Calculated properties

Compound  Symmetry  Case  Theory  Result  measured
trigonal Ga3BN2P2  P3m1  at 9 GPa  r²SCAN  unit-cell parameter a 3.312 Å; unit cell dimension c 11.18 Å; calculated density 4.846 g/cm³; mean distance to the closest neighbouring atom 1.953 Å; shortest B–neighbor distance in the first coordination shell 1.900 Å; maximum distance from B to its first-shell neighbors 1.966 Å  -
triclinic C8H7BrO2  P-1  -  HSE06+D3  unit-cell parameter a 7.092 Å; length of lattice vector b 7.836 Å; unit cell dimension c 7.833 Å; calculated density 1.833 g/cm³; mean distance to the closest neighbouring atom 1.185 Å  a = 7.11, b = 7.747, c = 7.835 Å (single crystal, 173 K, single-crystal X-ray diffraction, on the paper's own axes)
monoclinic Si2HCl5  P2_1/c  +2.4% uniaxial strain along [001]  HSE06+D3  unit-cell parameter a 7.403 Å; length of lattice vector b 12.68 Å; unit cell dimension c 10.40 Å; calculated density 1.681 g/cm³; mean distance to the closest neighbouring atom 1.894 Å; shortest Cl–neighbor distance in the first coordination shell 2.031 Å  -
In4GaSb2As3  Cm  +1% biaxial strain in the (100) plane  r²SCAN  unit-cell parameter a 22.64 Å; length of lattice vector b 4.431 Å; unit cell dimension c 6.269 Å; calculated density 5.476 g/cm³; mean distance to the closest neighbouring atom 2.620 Å; shortest Sb–neighbor distance in the first coordination shell 2.665 Å  -
tetragonal Nb8Au  I4/mmm  +1% biaxial strain in the (001) plane  r²SCAN  unit-cell parameter a 9.836 Å; unit cell dimension c 3.367 Å; calculated density 9.586 g/cm³; mean distance to the closest neighbouring atom 2.840 Å; shortest Nb–neighbor distance in the first coordination shell 2.810 Å; maximum distance from Nb to its first-shell neighbors 3.367 Å  -
α-lead dioxide  -  -1.6% uniaxial strain along [001]  r²SCAN  unit-cell parameter a 5.102 Å; length of lattice vector b 5.964 Å; unit cell dimension c 5.401 Å; calculated density 9.668 g/cm³; mean distance to the closest neighbouring atom 2.138 Å; shortest O–neighbor distance in the first coordination shell 2.138 Å  PbO2 (Pbcn): a = 4.947, b = 5.951, c = 5.497 Å (diffraction, on the paper's own axes); unstrained PbO2 (α, columbite, Pbcn): density 9.8 g/cm³ (X-ray density)
hexagonal TaWN2  P-6m2  -1.2% biaxial strain in the (0001) plane  GGA-PBEsol  unit-cell parameter a 2.852 Å; unit cell dimension c 5.782 Å; calculated density 16.01 g/cm³; mean distance to the closest neighbouring atom 2.184 Å; shortest N–neighbor distance in the first coordination shell 2.178 Å; maximum distance from N to its first-shell neighbors 2.205 Å  -
corundum-type In2O3  R-3c  -3% uniaxial strain along [1-100]  HSE  unit-cell parameter a 5.393 Å; unit cell dimension c 14.73 Å; calculated density 7.303 g/cm³; mean distance to the closest neighbouring atom 2.112 Å; shortest In–neighbor distance in the first coordination shell 2.112 Å; maximum distance from In to its first-shell neighbors 2.270 Å  unstrained In2O3 (corundum type, R-3c): density 7.31 g/cm³ (calculated from cell); unstrained In2O3 (α, corundum, R-3c): a = 5.487, c = 14.51 Å
trigonal KYFeCl6  P312  -  r²SCAN  unit-cell parameter a 6.661 Å; unit cell dimension c 6.813 Å; calculated density 2.515 g/cm³; mean distance to the closest neighbouring atom 2.579 Å  -
trigonal Ga6Al2Se5S3  P3m1  at 1 GPa  HSE06+D3  unit-cell parameter a 3.666 Å; unit cell dimension c 31.58 Å; calculated density 4.352 g/cm³; mean distance to the closest neighbouring atom 2.395 Å; shortest Al–neighbor distance in the first coordination shell 2.328 Å; maximum distance from Al to its first-shell neighbors 2.494 Å  -
rhombohedral C4Cl3CoO4Si  R3  at 3 GPa  HSE06+D3  unit-cell parameter a 9.362 Å; unit cell dimension c 8.445 Å; calculated density 2.373 g/cm³; mean distance to the closest neighbouring atom 1.465 Å; shortest C–neighbor distance in the first coordination shell 1.133 Å; maximum distance from C to its first-shell neighbors 1.141 Å  -
monoclinic Sc6TeS4  C2/m  -  r²SCAN  unit-cell parameter a 6.313 Å; length of lattice vector b 11.55 Å; unit cell dimension c 6.358 Å; calculated density 3.978 g/cm³; mean distance to the closest neighbouring atom 2.595 Å; angle between the a and c axes of the conventional cell 108.8 degrees  -